First-principles data

TiV₃In₂C₂ (space group P3m1, #156), neutral vanadium vacancy (Vac_V) (site 1 of 3), 32-atom cell / SCAN / density of states within about 0.4 eV of the Fermi energy: 0.572 states/eV per atom
Rb2ZrCl4Br2 (space group C2/m), (010) surface, 3.6 Å film / optPBE-vdW (remark: doubtful: it includes the strain energy of another functional's geometry) / surface energy γ: 0.19 J/m2
PdFeOTe (space group P4/nmm, #129) / PBEsol+DMFT / largest long-lived d-shell local moment in the paramagnetic state: 3.115 μ_B / largest unscreened (instantaneous) d-shell local moment: 3.257 μ_B
YSc₄Ir₅ (space group P4/mmm, #123), Mg on the Sc site (MgSc) (8-fold site), 1 in 16 / DFT-r2SCAN / substitutional energy: 1.27 eV
Zr3PtN (space group Cmcm), (110) surface, 12.8 Å film / DFT-PBEsol / work function: 3.25 eV
BaS₃ (space group Aea2, #41) / HISS+SOC / theoretical min. direct gap: 2.652 eV; vs lab value: BaS3 (P-421m): optical gap = 2.6 eV (give or take 0.1, at room temperature, from a Tauc plot of transmittance, on a polycrystalline film)
CdZn₇S₈ (space group Pm, #6), Cl on the S site (ClS) (site 6 of 8), 1 in 16 / DFT-r2SCAN / cell parameter a: 6.682 angstrom / b-axis length: 3.856 angstrom / lattice parameter c: 12.81 angstrom / mean dopant–neighbour distance over the 4 closest atoms: 2.557 angstrom / relative change in volume per atom: 1.763 %
In₃AlP₂As₂ (space group P3m1, #156), neutral As vacancy (VAs) (next to 4 In), 32-atom cell / DFT-PBEsol (remark: doubtful: the moment doesn't fit the electron count, so bands are partly filled on this k-mesh) / total spin moment per cell: 0.557 μ_B / largest on-site spin moment: 0.059 μ_B
Hf₂Ge (space group P-62m, #189), Zr on the Hf site (ZrHf) (11-fold site), 1 in 18 / r²SCAN+SOC / density of states within about 0.4 eV of the Fermi energy: 0.470 states/eV per atom
CdZn₃S₂Se₂ (space group R3m, #160) / DFT-HSE06 / theoretical max. energy gap near EF: 2.367 eV / theoretical energy gap between occupied and unoccupied states: 2.367 eV
YAgS₂ (space group C2/m, #12), (001) slab, 12.2 Å film / DFT-PBEsol / surface energy γ: 1.04 J/m2
NaLiPdZnO₄ (space group P2/m, #10) / MACE-MPA-0 (machine-learned potential) / bulk modulus: 86 GPa
FeCo₃Ni₄ (space group R3m, #160) / DFT-PBEsol / elastic constant C13: 117.2 GPa / elastic constant C33: 435.6 GPa / elastic constant C44: 75.03 GPa / largest on-site spin moment: 2.372 μ_B / ν_VRH: 0.313 / longitudinal sound speed in the polycrystalline material: 6.180 km/s
FrMnBr₃ (space group P6₃/mmc, #194) / r²SCAN+rVV10 (remark: not the ground state) / largest on-site spin moment: 4.589 μ_B
Na₄SeS₃ (space group P3m1, #156) / SevenNet-0 (machine-learned potential) / bulk modulus: 21 GPa
Zr₃SSe₄Te (space group P3m1, #156), neutral antisite Te on the Se sublattice (TeSe) (site 3 of 4), 36-atom cell / rVV10 / density of states within about 0.4 eV of the Fermi energy: 0.203 states/eV per atom